Calculated properties

Compound & Symmetry & Case & Theory & Remark & Result & experiment \\
\hline
BiFeLa₃ & R3m & -1% biaxial strain parallel to (0001) & HSE12s+SOC & - & calculated bandgap energy 0.00 eV & - \\
AgCuGe₂La & I-4m2 & - & PBEsol & - & formation enthalpy -0.53 eV per atom & - \\
CGaMo₂ & R3m & - & optPBE-vdW & - & calculated bandgap energy 0.00 eV & CGaMo2 (P63/mmc): band gap = 0 eV (a metal, no gap) \\
BBr₂KO₃Zn₂ & R32 & - & PBEsol & - & bulk modulus B_0 33 GPa & - \\
BiILi₂O₆ & Fm-3m & - & LDA & doubtful & m_h* (harmonic average over directions) 0.570 m_e & - \\
K2NaAuO & P4/mmm & - & HSE06 & - & formation enthalpy -0.74 eV per atom & - \\
Al₂MgNiZn₂Zr₃ & Amm2 & - & PBEsol & - & bulk modulus B_0 117 GPa & - \\
SrSnO3 & Cmcm & - & HSE06 & without LO-TO splitting & ω_max(Γ) 689 cm-1 & - \\
CdCsMgP₂Rb & Pmm2 & - & MS-PBEl & - & volume 30.0 Å3/atom & - \\
post-perovskite MgGeO3 & Cmcm & -2% biaxial strain in the (010) plane & PBEsol & without LO-TO splitting & ω_max(Γ) 766 cm-1 & unstrained MgGeO3 (R-3): highest zone-centre phonon = 722 cm⁻¹ (powder, Raman and infrared spectroscopy) \\
AsGa₄N₂Sb & Pmm2 & - & BEEF-vdW & - & formation enthalpy 0.02 eV per atom & - \\
CsNaAuBi & Ama2 & - & GAM & doubtful: it includes the strain energy of another functional's geometry & formation enthalpy -0.21 eV per atom & - \\